At the DFT-PBEsol level, GeMn3Ni3P2 [P-6] (remark: doubtful: it includes the strain energy of another functional's geometry) shows an energy of formation of -0.50 eV/atom.
According to DFT-PBEsol, Al2LaO6Sc [P21/c] (remark: doubtful) has an energy of formation of -3.13 eV/atom.
At the vdW-DF-cx level, N2TaTi [Imm2] shows a volume of 10.2 Å³/atom.
At the PBE+U level, K2V3O8 [P4bm] shows a theoretical gap between filled and empty bands at the mesh's k-points, which can be wider than the band gap (0 if under 0.1 eV) of 2.06 eV.
At the mBJ level, HfZr2TiO8 [I-42m] (-3% uniaxial strain along [100]) shows a hole mass (harmonic mean over directions) of 1.998 m_e.
At the DFT-PBE level, LaMn12Fe [Fm-3c] shows an energy of formation of 0.12 eV/atom.
According to DFT-PBE, MgHgSeTe [P3m1] has a theoretical smallest direct gap of 0.240 eV.
According to DFT-PBEsol, TaAs (tantalum monoarsenide) [I41md] (+0.5% biaxial strain in the (001) plane) has an energy relative to the unstrained cell of 0.675 meV/atom and a mean in-plane stress, positive in tension of 1.482 GPa.
At the DFT-PBE level, AgAlCl6K2 [Fm-3m] (remark: doubtful) shows a hole mass (harmonic mean over directions) of 1.024 m_e.
At the DFT (r2SCAN) level, PbRu2SnO6 [P4/mmm] shows a spin polarisation near the Fermi level of -31.13 %.
According to PBE+rVV10L, ZrSe2 (zirconium(IV) selenide) [P-3m1] has a lowest optical phonon at the zone centre (negative if imaginary) of 95.30 cm⁻¹.
At the PBEsol+D3(BJ) level, AsGa2P [Cm] shows a hole mass (harmonic mean over directions) of 0.119 m_e.
At the MACE-MPA-0 (machine-learned potential) level, FeKSSe [Cc] (+3.6% biaxial strain in the (001) plane, other dimensions held) (remark: not the ground state) shows an energy relative to the unstrained cell of 6.662 meV/atom and a mean in-plane stress, positive in tension of 0.959 GPa.
According to MACE-MPA-0 (machine-learned potential), CoIn2Ni [P4/mmm] has an energy of formation of 0.01 eV/atom.
At the GW (G0W0 from PBE) level, CdTe (cadmium(II) telluride) (+2.4% uniaxial strain along [110]) shows a theoretical band gap of 1.23 eV. Experiment gives unstrained CdTe (cubic, F-43m) a band gap of 1.45 eV.
At the MACE-MPA-0 (machine-learned potential) level, ZnSiO3 (zinc metasilicate) [R32] (remark: without LO-TO splitting) shows a top optical phonon of 784 cm-1.
According to LAK, spinel CdCr2S4 [Fd-3m] has a largest spin moment on one atom of 3.063 μB. When it is measured, the ordered moment is 3 μB (normal cubic spinel, single crystal, for Cr, 2 K, SQUID magnetometry).
At the DFT-PBE level, MoRu5 [P-3m1] shows a density of states within about 0.4 eV of the Fermi level of 0.930 states/eV per atom.
At the DFT (r2SCAN) level, thortveitite-type magnesium diarsenate (+1% uniaxial strain along [100]) shows a volume of 11.9 Å³/atom. Measurements on unstrained Mg2As2O7 (C2/m) find a volume of 11.77 Å³/atom (diffraction).
According to CHGNet 0.3.0 (machine-learned potential), AlBi2FeO6 [P4/mmm] has a lowest optical phonon at the zone centre (negative if imaginary) of -226.0 cm⁻¹.
According to PBE+D4, a sheet of AlPN2 (+0.8% biaxial strain in its plane) has an energy relative to the unstrained cell of 2.126 meV/atom and a mean in-plane stress, positive in tension of 2.433 N/m.
At the DFT-PBEsol level, H6MgTl2Zn [Fm-3m] shows a volume of 11.9 Å³/atom.
According to SevenNet-l3i5 (machine-learned potential), PdCoGaAl [P4mm] (remark: without LO-TO splitting) has a top optical phonon of 304 cm-1.
According to DFT-PBE, CoLi6Pb2 [P-62m] has a density of states within about 0.2 eV of the Fermi level of 0.626 states/eV per atom, a spin polarisation near the Fermi level of -57.20 % and a largest spin moment on one atom of 1.429 μB.
According to DFT-PBEsol, defect chalcopyrite zinc selenogallate [I-4] has a volume of 23.5 Å³/atom.
At the DFT-PBEsol level, AgLiNbO6Ta [R3] (+2% uniaxial strain along [1-100], other dimensions held) shows an energy relative to the unstrained cell of 2.442 meV/atom and a uniaxial stress, positive in tension of 3.809 GPa.
According to vdW-DF-C09, Al8BC5 [R-3m] (+0.8% uniaxial strain along [0001]) (remark: doubtful) has a density of states within about 0.4 eV of the Fermi level of 0.158 states/eV per atom.
According to DFT (r2SCAN), Ca2F2O [Cmmm] (on the lattice of Sr2OF2) has a mean distance to the nearest neighbour of 2.417 Å and a mean distance from the Ca site to its 6 nearest neighbours of 2.513 Å.
According to PBEsol+U, MnGeO3 [R3c] (at 5 GPa) (remark: not the ground state) has a largest spin moment on one atom of 4.626 μB. Experimentally, MnGeO3 (orthorhombic, Pbca) at ambient pressure has an ordered moment of 4.37 μB (for Mn, 1.1 K, Mn I site).
According to PET-OMat-S (machine-learned potential), cubic perovskite SrNbO3 [Pm-3m] (-0.75% biaxial strain in the (110) plane) has an energy relative to the unstrained cell of 1.301 meV/atom and a mean in-plane stress, positive in tension of -2.017 GPa.
According to DFT-PBE, Ca2BiNbO6 [P4/mmm] has an energy of formation of -2.09 eV/atom.
At the DFT-PBE level, Cu4GeIn [P-6m2] shows a lattice constant a of 4.369 Å, a lattice constant c of 5.379 Å, a density of 8.246 g/cm³ and a mean distance to the nearest neighbour of 2.567 Å.